HgZn2Se3 (space group Imm2, no. 44) was studied in PET-OMAD-S (machine-learned potential), where its lowest zone-center optical phonon frequency (negative if imaginary) equals 33.71 1/cm.
Within PET-OMAD-S+D3(BJ) (machine-learned potential), Hf2Zr2S5Se3 (space group Cm) is found to have a cell volume per atom of 21 Å^3/atom.
Within DFT (LDA), the (111) face of Cu3Au-type PtNi3 (8.3 Å film) is found to have a net spin moment of 0.6 μB/atom.
Within DFT (PBE), KCO2 (space group Pbam) is found to have an E_form of -1.6 eV atom⁻¹. Experiment gives it a formation enthalpy of -1347 kJ/mol for K2C2O4 (powder, 298.15 K, solution calorimetry).
The (100) surface of Cs3Rb3Cl3IBr2 (space group Cmm2) (8.7 Å film) was studied in DFT (r2SCAN), where its electron affinity (EA) equals 0.8 eV.
Within DFT (PBEsol), a neutral oxygen vacancy (next to 1 Ge and 1 Ta) in NaGeTaO5 (space group C2/c, no. 15) (32-atom cell) is found to have a calculated maximum gap around the Fermi energy of 2.682 eV and a calculated E_gap (HOMO-LUMO) of 2.682 eV.
Within DFT (PBEsol), Ga substituting for Ge in GeSi7 (space group Pmm2) (1 in 4) is found to have a calculated maximum gap around the Fermi energy of 0.309 eV and a calculated E_gap (HOMO-LUMO) of 0.000 eV.
Within CHGNet 0.3.0+D3(BJ) (machine-learned potential), SnSSe (space group C2/m, no. 12) is found to have a cell volume per atom of 24 Å^3/atom.
Within DFT (PBE), the (11-20) face of ZrNbC2 (space group R-3m, no. 166) (6.5 Å film) is found to have a mean NN distance of 2.116 Å, a vertical distance between the film's topmost and bottommost nuclei of 4.748 Å and a separation of the closest pair of atoms of 2.050 Å.
Within DFT (PBEsol), the (11-20) face of GaAlNAs (space group P3m1, no. 156) (5.4 Å film) is found to have an ionisation energy of 5.1 eV.
LaSc2BiO6 (space group Pmm2) was studied in DFT (PBEsol), where its calculated Eg equals 3.0 eV.
Within BLYP, a tin dopant on an indium site (site 2 of 2) in In2Ga3AlN6 (space group Cm, no. 8) (1 in 6) is found to have a calculated maximum gap around the Fermi energy of 1.179 eV and a calculated E_gap (HOMO-LUMO) of 0.000 eV.
A 2D form of Hf2ZrS6 (space group R-3, no. 148) (2 layers) was studied in DFT (LDA), where its electron affinity (EA) equals 5.6 eV.
Within DFT (PBEsol), SnGe (space group P63/mmc) is found to have a cell volume per atom of 23 Å^3/atom.
Within r2SCAN+D3(BJ), a 2D form of Sb2Se2Te (space group R3m, no. 160) (1 layer) (remark: doubtful) is found to have an ionisation energy of 5.6 eV.
Mg2Hg (space group Pnma, no. 62) was studied in DFT (PBEsol), where its cell length a equals 6.115 Å, its unit-cell edge length b equals 4.614 Å and its unit-cell edge length c equals 8.805 Å. Measurements on it find a = 6.219, b = 4.617, c = 8.799 Å (diffraction, on the paper's own axes).